Calculated properties

monoclinic Br8 Pb1 Sn2 Sr1 (space group P2/m) by r2SCAN shifted to the HSE06 gap + spin-orbit coupling -> n_∞ 2.16, high-frequency dielectric constant ε_∞ 4.68, n(589 nm) 2.32, long-wavelength Δn 0.038, double refraction for 589 nm light 0.060, V_d 8.0
akimotoite (magnesium metasilicate) (space group R-3) by r2SCAN shifted to the HSE06 gap -> n_∞ 1.70, high-frequency dielectric constant ε_∞ 2.88, n(589 nm) 1.71, long-wavelength Δn 0.011, double refraction for 589 nm light 0.011, V_d 95 [experiment: MgSiO3 (Pbca): electronic permittivity 2.69 (along b, 60 K, polarised infrared reflectance); MgSiO3 (clinoenstatite): refractive index 1.654 (at 589 nm, single listed index); MgSiO3 (enstatite, Pbca): size of the birefringence 0.009 (single crystal, at 589 nm, natural gem mineral)]
K2NpGeS4 (space group P2/m) by r2SCAN+rVV10 shifted to the HSE06 gap -> n_∞ 2.50, high-frequency dielectric constant ε_∞ 6.25, n(589 nm) 2.66, long-wavelength Δn 0.361, double refraction for 589 nm light 0.521, direct-transition absorption onset at α = 1 × 10⁴ cm⁻¹ 1.76 eV
monoclinic Ge1 Mn1 O1 Te1 (space group P21/m) by r2SCAN shifted to the HSE06 gap -> n_∞ 3.12, high-frequency dielectric constant ε_∞ 9.75, n(589 nm) 3.98, long-wavelength Δn 0.408, double refraction for 589 nm light 1.122, direct-transition absorption onset at α = 1 × 10⁴ cm⁻¹ 2.03 eV
monoclinic tricalcium orthophosphate (space group P21/c) by r2SCAN shifted to the HSE06 gap -> n_∞ 1.55, high-frequency dielectric constant ε_∞ 2.40, n(589 nm) 1.56, long-wavelength Δn 0.030, double refraction for 589 nm light 0.030, V_d 69 [experiment: refractive index 1.588 (α, at 589 nm, least principal value), size of the birefringence 0.003 (α)]
C6H2N2S2 (space group P-1) by r2SCAN+rVV10 shifted to the HSE06 gap -> n_∞ 2.01, high-frequency dielectric constant ε_∞ 4.05, n(589 nm) 2.14, long-wavelength Δn 0.656, double refraction for 589 nm light 0.886, V_d 7.8
CuRhS2 (space group P21/m) by r2SCAN shifted to the HSE06 gap -> n_∞ 3.32, high-frequency dielectric constant ε_∞ 11.0, n(589 nm) 4.54, long-wavelength Δn 0.094, double refraction for 589 nm light 0.584, direct-transition absorption onset at α = 1 × 10⁴ cm⁻¹ 2.02 eV
rhombohedral zirconium nitride fluoride (space group R-3m) by r2SCAN shifted to the HSE06 gap -> n_∞ 2.33, high-frequency dielectric constant ε_∞ 5.42, n(589 nm) 2.41, long-wavelength Δn 0.143, double refraction for 589 nm light 0.162, V_d 22
rhombohedral H4 La2 Po1 (space group R-3m) by r2SCAN shifted to the HSE06 gap + spin-orbit coupling -> n_∞ 2.83, high-frequency dielectric constant ε_∞ 8.00, n(589 nm) 3.37, long-wavelength Δn 0.106, double refraction for 589 nm light 0.075, direct-transition absorption onset at α = 1 × 10⁴ cm⁻¹ 1.88 eV
orthorhombic Ba4 Sb4 Se11 (space group Pnnm) by r2SCAN+rVV10 shifted to the HSE06 gap -> n_∞ 3.07, high-frequency dielectric constant ε_∞ 9.41, n(589 nm) 3.83, long-wavelength Δn 0.253, double refraction for 589 nm light 0.660, direct-transition absorption onset at α = 1 × 10⁴ cm⁻¹ 1.73 eV
orthorhombic Ag2 Gd1 S4 Tb1 (space group Cmm2) by r2SCAN shifted to the HSE06 gap -> n_∞ 2.59, high-frequency dielectric constant ε_∞ 6.70, n(589 nm) 2.80, long-wavelength Δn 0.092, double refraction for 589 nm light 0.097, direct-transition absorption onset at α = 1 × 10⁴ cm⁻¹ 2.75 eV
triclinic C11H9F2NO2 (space group P-1) by r2SCAN+rVV10 shifted to the HSE06 gap -> n_∞ 1.80, high-frequency dielectric constant ε_∞ 3.24, n(589 nm) 1.88, long-wavelength Δn 0.557, double refraction for 589 nm light 0.684, V_d 12
monoclinic C3 Ga1 N1 Si3 (space group Pm) by r2SCAN shifted to the HSE06 gap -> n_∞ 2.43, high-frequency dielectric constant ε_∞ 5.91, n(589 nm) 2.50, long-wavelength Δn 0.052, double refraction for 589 nm light 0.058, V_d 31
triclinic MnH3C7O3 (space group P-1) by r2SCAN+rVV10 shifted to the HSE06 gap -> n_∞ 1.91, high-frequency dielectric constant ε_∞ 3.64, n(589 nm) 1.97, long-wavelength Δn 0.147, double refraction for 589 nm light 0.194, V_d 19
rhombohedral C12H30Cl3CoN6 (space group R-3) by r2SCAN+rVV10 shifted to the HSE06 gap -> n_∞ 1.69, high-frequency dielectric constant ε_∞ 2.85, n(589 nm) 1.71, long-wavelength Δn 0.033, double refraction for 589 nm light 0.038, V_d 41
triclinic Cl18 H1 Li6 Zr6 (space group P1) by r2SCAN shifted to the HSE06 gap -> n_∞ 2.23, high-frequency dielectric constant ε_∞ 4.98, n(589 nm) 2.09, long-wavelength Δn 0.036, double refraction for 589 nm light 0.167, direct-transition absorption onset at α = 1 × 10⁴ cm⁻¹ 1.06 eV